Computed values

monoclinic W3MoS4Se4 in Cm, monoclinic / PET-OMat-S+D3(BJ) (machine-learned potential) / mean atomic volume: 19 Å3/atom
trigonal InAlPSb in P3m1, trigonal / r2SCAN meta-GGA / mean atomic volume: 27 Å3/atom
trigonal RuNiBi2 in P-3m1, trigonal, +1.6% (0001) biaxial strain / vdW-DF2 / mean atomic volume: 24 Å3/atom
SnSi4C5 in R3m, +0.5% biaxial strain in the (0001) plane / DFT (PBE) / mean atomic volume: 12 Å3/atom
SnSi5C4Ge2 in Cm, +1.5% biaxial strain in the (010) plane / r2SCAN meta-GGA / mean atomic volume: 15 Å3/atom
PbGa2H2 in P-3m1 / PET-OMat-S (machine-learned potential) / mean atomic volume: 16 Å3/atom
rhombohedral zinc metastannate in R3c, rhombohedral / rigid-ion Morse (force field) / mean atomic volume: 11 Å3/atom
trigonal PbSiC2 in P3m1, trigonal, -2% (0001) biaxial strain / DFT (PBEsol) / mean atomic volume: 13 Å3/atom
Ga4PBi2Sb in I-42m, at 1 GPa / r2SCAN meta-GGA / mean atomic volume: 27 Å3/atom
Dy2Y2Co9Ga5 in R-3m / DFT (PBE) / mean atomic volume: 15 Å3/atom
rhombohedral Mg2CdHg3O6 in R3, rhombohedral, +2% (0001) biaxial strain / DFT (PBEsol) / mean atomic volume: 15 Å3/atom
Ta2O5 in Pmm2, +0.5% uniaxial strain along [001] / PET-OMat-S (machine-learned potential) / mean atomic volume: 13 Å3/atom [measured: unstrained Ta2O5 (Pmmm): volume 12.73 Å³/atom (diffraction)]
monoclinic InAlPAs in Pm, monoclinic / DFT-LDA / mean atomic volume: 24 Å3/atom
trigonal B2NP in P3m1, trigonal, 1.5 GPa / PBE+D3(BJ) / mean atomic volume: 10 Å3/atom
half-Heusler HfPtGe in F-43m, cubic / PET-MAD-S 1.6 (machine-learned potential) / mean atomic volume: 19 Å3/atom
2H delafossite copper aluminum oxide / PBE+D3 / mean atomic volume: 10 Å3/atom [measured: volume 9.99 Å³/atom (diffraction)]